We ran r2SCAN on Li11Co2N7 (space group No. 1) and found that its maximum local magnetic moment is 2.05 μB, its Js is 0.00 T and its energetic preference for ferromagnetism over the lowest-lying alternative ordering is -45 meV per magnetic atom.

Measurements on URhSi (Pnma) find an ordered moment of 0.5 μB (for U) and a saturation moment per atom of 0.1667 μB (single crystal, 1.5 K, magnetization). When URhSi (space group P-62m) is calculated with r2SCAN (remark: the magnetic order is undecided), the maximum local magnetic moment is 1.88 μB, the Js is 0.00 T, the absolute spin polarisation at the Fermi level is 0.0 % and the energetic preference for ferromagnetism over the lowest-lying alternative ordering is -1 meV per magnetic atom.

When AlU3O6(OH)6 (space group R-3) is calculated with r2SCAN+U (remark: the magnetic order is undecided), the maximum local magnetic moment is 0.85 μB, the Js is 0.00 T and the energetic preference for ferromagnetism over the lowest-lying alternative ordering is -7 meV per magnetic atom.

When CeAu4Ga2 (space group No. 139) is calculated with r2SCAN (remark: the magnetic order is undecided), the maximum local magnetic moment is 1.00 μB, the Js is 0.09 T, the absolute spin polarisation at the Fermi level is 14 % and the energetic preference for ferromagnetism over the lowest-lying alternative ordering is 0.0 meV per magnetic atom.

When LiV2O5 (space group No. 12) is calculated with r2SCAN+U, the maximum local magnetic moment is 0.52 μB, the Js is 0.00 T and the energetic preference for ferromagnetism over the lowest-lying alternative ordering is -37 meV per magnetic atom.

We ran r2SCAN+U on CaNi(SeO3)2 (space group No. 15) and found that its maximum local magnetic moment is 1.70 μB, its Js is 0.00 T and its energetic preference for ferromagnetism over the lowest-lying alternative ordering is -1 meV per magnetic atom.

We ran r2SCAN+U on NiCrAc2O6 (space group I4/mmm) and found that its maximum local magnetic moment is 1.74 μB, its Js is 0.38 T and its energetic preference for ferromagnetism over the lowest-lying alternative ordering is 17 meV per magnetic atom.

We ran r2SCAN+U on inverse trirutile Cr2MoO6 and found that its maximum local magnetic moment is 2.36 μB, its Js is 0.00 T and its energetic preference for ferromagnetism over the lowest-lying alternative ordering is -9 meV per magnetic atom.

When CoAuF6 (space group No. 2) is calculated with r2SCAN+U, the maximum local magnetic moment is 2.97 μB, the Js is 0.00 T and the energetic preference for ferromagnetism over the lowest-lying alternative ordering is -1 meV per magnetic atom.

We ran r2SCAN on Fe3Co4Ge (space group No. 229) and found that its maximum local magnetic moment is 3.12 μB, its Js is 1.97 T, its absolute spin polarisation at the Fermi level is 14 % and its energetic preference for ferromagnetism over the lowest-lying alternative ordering is 194 meV per magnetic atom.

We ran r2SCAN+U on CrV4O6 (space group No. 1) and found that its maximum local magnetic moment is 2.40 μB, its Js is 0.00 T and its energetic preference for ferromagnetism over the lowest-lying alternative ordering is -205.1 meV per magnetic atom.

We ran r2SCAN on MnNi2Al3 (space group No. 164) and found that its maximum local magnetic moment is 3.36 μB, its Js is 0.00 T, its absolute spin polarisation at the Fermi level is 0.0 % and its energetic preference for ferromagnetism over the lowest-lying alternative ordering is -30 meV per magnetic atom.

When NiFe2TiO6 (space group No. 146) is calculated with r2SCAN+U, the maximum local magnetic moment is 3.92 μB and the energetic preference for ferromagnetism over the lowest-lying alternative ordering is -118 meV per magnetic atom.

When NaHg2F7 (space group No. 1) is calculated with r2SCAN (remark: the magnetic order is undecided), the maximum local magnetic moment is 0.20 μB, the Js is 0.06 T, the absolute spin polarisation at the Fermi level is 39 % and the energetic preference for ferromagnetism over the lowest-lying alternative ordering is 0.0 meV per magnetic atom.

When LiNbVO3 (space group No. 186) is calculated with r2SCAN, the maximum local magnetic moment is 1.95 μB, the Js is 0.00 T and the energetic preference for ferromagnetism over the lowest-lying alternative ordering is -239 meV per magnetic atom.

We ran r2SCAN on Mn3BiSb2 (space group No. 63) and found that its maximum local magnetic moment is 3.98 μB, its Js is 0.98 T, its absolute spin polarisation at the Fermi level is 8 % and its energetic preference for ferromagnetism over the lowest-lying alternative ordering is 82 meV per magnetic atom.

When Ni3Fe2O6 (space group No. 12) is calculated with r2SCAN+U, the maximum local magnetic moment is 3.96 μB, the Js is 0.85 T and the energetic preference for ferromagnetism over the lowest-lying alternative ordering is -93.7 meV per magnetic atom.

We ran r2SCAN on ReNi9Ga2 (space group No. 123) (remark: the magnetic order is undecided) and found that its maximum local magnetic moment is 0.30 μB, its Js is 0.06 T, its absolute spin polarisation at the Fermi level is 5 % and its energetic preference for ferromagnetism over the lowest-lying alternative ordering is 1 meV per magnetic atom.

When RbMnBrCl3 (space group R3) is calculated with r2SCAN, the maximum local magnetic moment is 3.64 μB, the Js is 0.26 T and the energetic preference for ferromagnetism over the lowest-lying alternative ordering is 21 meV per magnetic atom.

When Mn3Ni8BeAl4 (space group P4/mmm) is calculated with r2SCAN, the maximum local magnetic moment is 3.69 μB, the Js is 0.92 T, the absolute spin polarisation at the Fermi level is 41 % and the energetic preference for ferromagnetism over the lowest-lying alternative ordering is 20 meV per magnetic atom.

In experiments on CsCoO2 (Cmce), the ordered moment is 2.628 μB (for Co, 300 K, neutron powder diffraction). We ran r2SCAN+U on CsCoO2 (space group No. 122) and found that its maximum local magnetic moment is 2.72 μB, its Js is 0.00 T and its energetic preference for ferromagnetism over the lowest-lying alternative ordering is -295 meV per magnetic atom.

When SrFeSiO4 (space group No. 82) is calculated with r2SCAN+rVV10, the maximum local magnetic moment is 3.23 μB, the Js is 0.00 T and the energetic preference for ferromagnetism over the lowest-lying alternative ordering is -3.1 meV per magnetic atom.

When UVF6 (space group Fm-3m) is calculated with r2SCAN+U, the maximum local magnetic moment is 2.22 μB, the Js is 0.38 T and the energetic preference for ferromagnetism over the lowest-lying alternative ordering is 18 meV per magnetic atom.

We ran r2SCAN+rVV10 on Cs2NaGdBr6 (space group Fm-3m) (remark: the magnetic order is undecided) and found that its maximum local magnetic moment is 6.96 μB, its Js is 0.23 T and its energetic preference for ferromagnetism over the lowest-lying alternative ordering is 0.0 meV per magnetic atom.